DFT results

Q: What does GGA-PBEsol give for the Vac(H)⁰ defect (site 1 of 2) in Rb₂H₂SeO₂Cl₄ (space group Cmc2₁, orthorhombic) (44-atom cell)?
A: The net μ_spin per cell is 1 Bohr magnetons and the highest spin magnetic moment among all atomic sites is 0.298 Bohr magnetons.

Task: estimate the GGA-PBEsol result for TaNb5Se24I2 (space group Cccm).
Answer: ρ_calc 5.516 g/cm^3, mean distance to the closest neighbouring atom 2.481 Å, unit-cell edge length a 13.29 Å, length of lattice vector b 13.30 Å, unit-cell parameter c 19.04 Å and average bond length from Nb to its 8 closest atoms 2.651 Å

Task: estimate the GGA-PBEsol result for the Cu(Rh) defect (site 2 of 2) in NbRh (space group P2/m, monoclinic) (1 in 12).
Answer: density of electronic states g(E) within roughly 0.4 eV on either side of the Fermi level 0.918 states/eV per atom

Q: What does HSE give for the N(S) defect (6-fold site) in Ca₃Sc₃ZnS₈ (space group R3̄m, rhombohedral) (1 in 16)?
A: The density of electronic states g(E) within roughly 0.4 eV on either side of the Fermi level is 0.139 states/eV per atom.

Q: What does HSE12 give for the (112̄0) facet of In₄AlAs₃Sb₂ (space group R3m, rhombohedral) (4.4 Å film)?
A: The computed direct gap Eg,dir is 2.397 eV.

Q: What does LDA give for C substituting for P (next to 2 Ga and 2 In) in In3Ga2P2As3 (space group Cm) (1 in 6) (remark: doubtful: it includes the strain energy of another functional's geometry)?
A: The substitutional energy is 3.12 eV.

Task: estimate the PET-OMat-S+D3(BJ) (machine-learned potential) result for the Vac(Cs)⁰ defect in Cs₂K₂HgAs₂ (space group R3̄m, rhombohedral) (28-atom cell, from the pure elements).
Answer: energy of formation 1.45 eV

Q: What does r²SCAN give for the Fᵢ⁰ defect in GaB₂As₂Sb (space group Cm, monoclinic) (30-atom cell)?
A: The maximum host-atom displacement Δr_max is 0.142 Å.

Task: estimate the GGA-PBEsol result for the Vac(Ga)⁰ defect in ordered Ga₀.₄Al₀.₆N (space group I4̄m2, tetragonal) (50-atom cell).
Answer: net μ_spin per cell 3 Bohr magnetons and highest spin magnetic moment among all atomic sites 0.502 Bohr magnetons

Task: estimate the GGA-PBEsol result for Sn substituting for Sb in La4SbSe3 (space group I4/mmm) (1 in 5).
Answer: density of electronic states g(E) within roughly 0.4 eV on either side of the Fermi level 0.548 states/eV per atom

Q: What does HISS give for CoC₄N₆ (space group Pnnm, orthorhombic)?
A: The computed largest gap near EF is 5.101 eV, the computed HOMO-LUMO energy gap ΔEHL is 5.101 eV and the highest spin magnetic moment among all atomic sites is 0.901 Bohr magnetons.
Experimentally, it has an ordered moment of 2.67 μB (for Co, neutron powder diffraction).

Task: estimate the GGA-PBEsol result for zircon-type ScAsO₄.
Answer: heat of formation -2.27 eV atom⁻¹

Task: estimate the rev-vdW-DF2 result for the Vac(Mg)⁰ defect (next to 4 Ca and 4 La) in Ca₃Mg₄La (space group P4/mmm, tetragonal) (32-atom cell).
Answer: density of electronic states g(E) within roughly 0.4 eV on either side of the Fermi level 0.987 states/eV per atom

Task: estimate the GGA-PBEsol result for the (112̄0) facet of LaAuAsH (space group P3m1, trigonal) (10.8 Å film).
Answer: electron affinity (EA) 4.07 eV

Q: What does optB86b-vdW give for Nb₂Ru₃Al (space group P4/mmm, tetragonal)?
A: The density of electronic states g(E) within roughly 0.2 eV on either side of the Fermi level is 0.884 states/eV per atom.

Task: estimate the HSE12s result for the (110) surface of Pd2Au6Al (space group C2/m) (5.8 Å film) (remark: doubtful).
Answer: WF 4.71 eV

Q: What does r2SCAN+SOC give for the (101) facet of Pt₄PdZn₅ (space group P4/mmm, tetragonal) (11.2 Å film)?
A: The WF is 4.36 eV.

Q: What does rVV10 give for a 2D sheet of ScAgP₂Se₆ (space group P3̄1c, trigonal) (3 layers)?
A: The electron affinity (EA) is 4.26 eV.

Task: estimate the MS1 result for the (110) facet of FePt₄Pd₄ (space group I4/mmm, tetragonal) (11.6 Å film).
Answer: WF 5.09 eV

Q: What does GGA-PBEsol give for the Vac(Ba)⁰ defect (site 2 of 2) in Ba₃Hf₂MnO₉ (space group P3̄m1, trigonal) (30-atom cell)?
A: The computed largest gap near EF is 0.820 eV and the computed HOMO-LUMO energy gap ΔEHL is 0.000 eV.

Task: estimate the rev-vdW-DF2 result for the (101̄0) facet of La₄AsTe₃ (space group R3̄m, rhombohedral) (6.4 Å film).
Answer: WF 3.14 eV

Task: estimate the SevenNet-l3i5 (machine-learned potential) result for the As(Si) defect in RbAu₃Si (space group R3, rhombohedral) (1 in 7).
Answer: substitutional energy -0.01 eV

Q: What does TASK give for a film, in (100) orientation, of CsRbCaCl₄ (about 8 Å thick, with Ba for the outermost Ca)?
A: The VBM depth below vacuum is 6.52 eV.

Q: What does GGA-PBEsol give for Ca₂Sc₂AlZn₇ (space group P2₁, monoclinic) (middle pair) (remark: doubtful)?
A: The E_int of the pair (< 0 for attraction) is 0.029 eV.